Calculated properties

NbWS5 in Pm was studied in PET-MAD, harmonic, on a structure that the potential relaxed and DFT didn't, where its lowest optical phonon at Γ (negative if imaginary) by a learned potential equals 8 cm⁻¹, its highest phonon at Γ without the LO shift by a learned potential equals 555 cm⁻¹, its lowest phonon among the waves that double the cell (negative if imaginary) by a learned potential equals 5 cm⁻¹, its most imaginary phonon (negative, or 0 if there is none) by a learned potential equals 0 cm⁻¹, its top of the phonon spectrum by a learned potential equals 555 cm⁻¹ and its mean phonon frequency by a learned potential equals 256 cm⁻¹.

B$_{2}$BeO$_{4}$ in #148 was studied in DFT-PBEsol, where its volume equals 7.1 Å³/atom.

MoNaO$_{6}$Re$_{2}$ in #193 was studied in DFT-r2SCAN, where its net moment equals 0.00 μB/atom.

Within DFT-r2SCAN, CaCuS$_{2}$Sn in #166 is found to have a net moment of 0.00 μB/atom.

Within DFT-r2SCAN, aluminum phosphate(210) surface in #215 is found to have a surface energy of 0.75 J/m2.

fluorite-type lead dioxide was studied in DFT-r2SCAN, where its volume equals 12.5 Å³/atom. In the lab, PbO2 (P42/mnm) shows a volume of 13.88 Å³/atom (diffraction).

InSn$_{2}$V$_{9}$ in #165 was studied in DFT-PBEsol, where its density equals 7.61 g/cm³, its energy above competing phases equals 46 meV/atom and its states at Fermi level equals 1.64 per eV per atom.

Within DFT-r2SCAN, Hf$_{3}$N$_{5}$Ti in #12 is found to have a density of 10.63 g/cm³, an energy above competing phases of 20 meV/atom, a cohesive energy of 7.17 eV/atom and a states at Fermi level of 0.13 per eV per atom.

Be$_{3}$P$_{4}$Sb$_{2}$ in #1 was studied in r²SCAN+rVV10, where its volume equals 18.9 Å³/atom.

Tl2InTaS5 in P-1 was studied in DFT-r2SCAN, where its energy of formation equals -0.82 eV/atom.

Within r²SCAN+rVV10, Se$_{7}$WZr$_{2}$ in #1 is found to have a net moment of 0.00 μB/atom.

N$_{2}$TiW in #44 was studied in DFT-r2SCAN, where its shear modulus equals 266 GPa and its Young's modulus equals 637 GPa.

Within DFT-r2SCAN, N$_{5}$Ti$_{3}$V$_{2}$(10$\bar{1}$2) surface in #194 is found to have a surface energy of 2.09 J/m2.

Within DFT-r2SCAN, Ru$_{7}$Sb$_{3}$Ti$_{5}$ in #160 (remark: the magnetic order is undecided) is found to have a largest atomic moment of 0.08 μB, a magnetisation of 0.02 T and a size of the spin polarisation at Fermi level of 46 %.

Within DFT-r2SCAN, Al$_{3}$Ge$_{3}$Ni in #156 is found to have a net moment of 0.00 μB/atom.

Within r²SCAN+rVV10, IK$_{3}$Pt in #187 is found to have a bulk modulus of 16 GPa.